Calculated properties

With DFT-r2SCAN, we obtain for a Zn_Pt center in Pt₂Si (space group I4/mmm, tetragonal) (12.5% Zn doping) a DOS within ~0.4 eV of EF of 0.321 states/eV per atom.

Calculations on Y₃Rh₂Sn (space group P4/mmm, tetragonal) with DFT-PBEsol yield a volume per atom of 21.5 A^3/atom.

With DFT (LDA), we obtain for a Bi_Ge center in BaSrGeSe₄ (space group P2₁/m, monoclinic) (1 of 4 replaced) (remark: doubtful: the moment doesn't fit the electron count, so bands are partly filled on this k-mesh) a total spin magnetic moment of the cell of 0.677 Bohr magnetons and a largest atomic spin magnetic moment of 0.076 Bohr magnetons.

Calculations on a (1 0 0)-oriented surface of BaSrCdAs₂ (space group Cmc2₁, orthorhombic) (film thickness 6.7 Å) with DFT-HSE06 yield a computed band gap Eg of 0.99 eV.

Calculations on a (112̄0)-oriented surface of MnFe₄Co (space group P3m1, trigonal) (film thickness 3.6 Å) with DFT-HSE06 (remark: doubtful: it includes the strain energy of another functional's geometry) yield a surface formation energy of 3.45 J m-2.

Calculations on a (101̄0)-oriented surface of IrPt₂ (space group P3̄m1, trigonal) (film thickness 16.7 Å) with DFT-r2SCAN yield a mean nearest-neighbor separation of 2.686 Å, a distance between the top and bottom atomic planes of the slab of 15.79 Å and a minimum atomic pair distance r_min of 2.617 Å.

With r2SCAN+rVV10, we obtain for a neutral Rh_Na center in NaRhSe₂ (space group R3̄m, rhombohedral) (28-atom supercell, elemental reference states) (remark: doubtful: it includes the strain energy of another functional's geometry) a ΔEf of 3.37 eV.

Calculations on the (110) surface of TaNi4Al5 (space group P4/mmm) (6.0 Å film) with r2SCAN+rVV10 (remark: doubtful: it includes the strain energy of another functional's geometry) yield a surface formation energy of 2.16 J m-2.

With vdW-DF-cx, we obtain for a (010) slab of MgTiAu₄ (~9 Å thick ({001} of the parent tetragonal lattice)) an E_vac − EF of 5.12 eV.

Calculations on a Zn_Al center (site 2 of 3) in La₂Ir₃CuAl₄ (space group C222, orthorhombic) (1 of 12 replaced) with optB88-vdW yield a DOS within ~0.4 eV of EF of 0.650 states/eV per atom.

With M05, we obtain for Au2SiO3 (space group Cc) a computed band gap Eg of 3.35 eV.

With DFT-r2SCAN, we obtain for a (0 0 1)-oriented surface of orthorhombic FeB₄ (film thickness 9.0 Å) an E_vac − EF of 5.31 eV.

With PET-MAD-S 1.6 (machine-learned potential), we obtain for Hf₄ZrBN₄ (space group I4/m, tetragonal) a formation energy of -1.73 eV per atom.

Calculations on Ir₄BiAs₃S₄ (space group R3, rhombohedral) with DFT-r2SCAN yield a vt (polycrystal) of 3.158 km/s and a θD from the mean sound velocity of 403.3 K.

With MACE-MPA-0 (machine-learned potential), we obtain for VMoO₅ (space group Cm, monoclinic) (remark: without LO-TO splitting) a highest-frequency Γ mode without LO–TO splitting of 864 1/cm.

Calculations on Mg₅Pt₂ (space group P1̄, triclinic) with DFT-PBEsol yield a DOS within ~0.4 eV of EF of 0.369 states/eV per atom.

With r2SCAN+D3(BJ), we obtain for Mg2CdTe3 (space group Cc) a computed largest gap near EF of 2.388 eV and a computed E_LUMO − E_HOMO of 2.388 eV.

Calculations on W₄IrRh₃Ni₁₆ (space group P4̄3m, cubic) with SG4 yield a computed band gap Eg of 0.00 eV.

With DFT-PBEsol, we obtain for TaAu₂Cu (space group P4/mmm, tetragonal) a DOS within ~0.4 eV of EF of 0.537 states/eV per atom.

With DFT-HSE06, we obtain for HoCu₂Si₂ (space group I4/mmm, tetragonal) a magnetic moment of 0.80 Bohr magnetons per atom.

Calculations on a neutral V_Fe center (next to 8 Co) in Fe₃Co₄ (space group R3̄m, rhombohedral) (28 atoms per supercell) with DFT-PBEsol yield a DOS within ~0.4 eV of EF of 0.857 states/eV per atom, an electron spin polarization in an energy window around EF of -52.90 %, a total spin magnetic moment of the cell of 56.04 Bohr magnetons and a largest atomic spin magnetic moment of 2.733 Bohr magnetons.

With DFT-PBEsol, we obtain for a neutral Fe_Pt center (next to 4 Fe, 4 Ni and 4 Pt) in Fe₂Pt₃Ni₃ (space group I4₁22, tetragonal) (32 atoms per supercell) a DOS within ~0.4 eV of EF of 0.910 states/eV per atom, an electron spin polarization in an energy window around EF of -50.19 %, a total spin magnetic moment of the cell of 39.66 Bohr magnetons and a largest atomic spin magnetic moment of 3.081 Bohr magnetons.

Calculations on a substitutional vanadium impurity at the niobium site in monoclinic wolframite ScNbO₄ (1 of 8 replaced) with DFT-r2SCAN yield a computed largest gap near EF of 2.970 eV and a computed E_LUMO − E_HOMO of 2.970 eV. In the lab, undoped ScNbO4 (monoclinic wolframite-type, P2/c) shows a band gap of 4.8 eV (powder, UV-vis diffuse reflectance).

Calculations on MoRu₄Ni₃ (space group Pmm2, orthorhombic) with PBEsol+DMFT yield a max. long-lived d moment (PM state) of 0.205 Bohr magnetons and a largest instantaneous d-electron local moment of 1.757 Bohr magnetons.

With SCAN+rVV10, we obtain for a neutral Mnᵢ center in Zr₆MnSi₂ (space group P31m, trigonal) (27 atoms per supercell) a DOS within ~0.4 eV of EF of 0.848 states/eV per atom.

With r2SCAN+SOC, we obtain for the (110) surface of Ca2W2N5 (space group C2/m) (14.0 Å film) a valence band maximum below the vacuum level of 1.82 eV.

Calculations on a neutral V_Hf center in Be₁₇Hf₂ (space group R3̄m, rhombohedral) (38 atoms per supercell) with r2SCAN+SOC yield a DOS within ~0.4 eV of EF of 0.169 states/eV per atom.

Calculations on a Fe_Ni center in K₂PdNiH₆ (space group P3̄m1, trigonal) (1 of 6 replaced) with DFT-r2SCAN yield a DOS within ~0.4 eV of EF of 0.104 states/eV per atom, an electron spin polarization in an energy window around EF of -21.97 %, a total spin magnetic moment of the cell of 1.969 Bohr magnetons and a largest atomic spin magnetic moment of 1.547 Bohr magnetons.

Calculations on SrCuInSe3 (space group P21/m) with HSE12 yield a computed band gap Eg of 1.44 eV.

With DFT (LDA), we obtain for a (1 0 0)-oriented surface of Ca₃Mg₂Al₇ (space group C2/m, monoclinic) (film thickness 4.6 Å) (remark: doubtful) a DOS within ~0.2 eV of EF of 0.550 states/eV per atom.

With HSE03, we obtain for a (112̄0)-oriented surface of 4H-Ag (space group P6₃/mmc, hexagonal) (film thickness 8.6 Å) a computed band gap Eg of 0.00 eV. In the lab, bulk Ag (Fm-3m) shows a band gap of 0 eV (a metal, no gap).

With r2SCAN+rVV10, we obtain for a Pb_Sn center (3-fold site) in Sn₃O₄ (space group P2₁/c, monoclinic) (1 of 12 replaced) an a of 8.206 Å, a lattice parameter b of 4.871 Å, a lattice parameter c of 5.753 Å, a mean distance between the dopant and its 3 nearest neighbours of 2.231 Å and a change in average atomic volume of 1.338 %.